Simulation summary

DFT-HSE06 run on HfFePd6 in P4/mmm (remark: not the ground state; doubtful: the average over energy may be far from the value at the Fermi level itself, and can even change the other way) finished: average DOS within approximately ±0.4 eV of the Fermi level = 0.249 states/eV per atom
rVV10 run on CS2 in P42/mnm, at 6 GPa finished: average electron effective mass = 0.66 mₑ
DFT-PBEsol run on MnIn2SnO6 in R3, +3% biaxial strain in the (10-10) plane, other dimensions held finished: average DOS within approximately ±0.2 eV of the Fermi level = 0.221 states/eV per atom, spin polarisation near the Fermi level = 94.33 %, largest local spin magnetic moment μ_spin = 4.396 Bohr magnetons, E(ε) − E(0) = 21.03 meV atom⁻¹, ⟨σ∥⟩ (tension positive) = 8.941 GPa
vdW-DF2 run on Sr3Sn2GeF18 in R32 (remark: doubtful: it includes the strain energy of another functional's geometry) finished: E_f = -3.2 eV per atom
DFT-r2SCAN run on KCoGaF6 in P312 finished: density = 3.451 g/cm^3, average nearest-neighbor distance ⟨dNN⟩ = 2.004 angstrom, cell length a = 5.265 angstrom, cell length c = 5.647 angstrom, average Co-site bond length (4 nearest neighbors) = 2.035 angstrom
DFT-HSE06 run on Cs2Hg2Te3 in C2/m finished: calculated smallest valence-to-conduction band gap at the same k-point = 0.971 eV
DFT-PBEsol run on Zr3NbMg2C2 in P-6m2 finished: E_f = -0.5 eV per atom
PET-OMAD-S (machine-learned potential) run on In4PBi2Sb in I-4 finished: compression modulus = 41 GPa
DSH run on GeClBr in C2/m, at 6 GPa finished: calculated smallest valence-to-conduction band gap at the same k-point = 3.108 eV
DFT-r2SCAN run on MoFe2Pt3 in P4/mmm, -1.6% biaxial strain in the (001) plane finished: total magnetic moment per atom = 1.2 μB/atom
PET-OMat-S+D3(BJ) (machine-learned potential) run on Cu2CdSiTe4 in Ama2 finished: volume per atom = 27 Å^3/atom
DFT (LDA) run on AgAs2BiSe6, nanosheet, on the lattice of AgP2BiSe6 finished: hole effective mass (harmonic mean over directions) = 0.197 mₑ
DFT-PBEsol run on Sc2CoSiGe in C2/m finished: E_f = -0.9 eV per atom
DFT-r2SCAN run on AgH2OCl in Pmma, +2% biaxial strain in the (001) plane, other dimensions held finished: average electron effective mass = 0.39 mₑ
DFT-PBEsol run on ScSbSe3 in Cc finished: hole effective mass (harmonic mean over directions) = 0.412 mₑ
PET-OMat-S (machine-learned potential) run on LiMnAs in P4/nmm, +1% biaxial strain in the (100) plane finished: volume per atom = 16 Å^3/atom [experiment: unstrained LiMnAs (P4/nmm): volume = 18.72 Å³/atom (diffraction)]